Calculated properties

Crystal; Symmetry; Case; Method; Computed direct band gap [eV]; experiment
beta-strontium cyanamide; -; geometry optimized with r2SCAN; an optimally tuned hybrid with spin-orbit coupling; 6.85; -
pyrite-type nickel disulfide; -; geometry optimized with r2SCAN; CAM-B3LYP; 5.38; -
Y3Ga5O12; Ia-3d; -; HSE06+D3; 5.52; optical gap = 5.93 eV (8 K, host exciton peak)
Cs2Ag2TiS4; P42/mcm; -; DFT-PBE; 1.87; -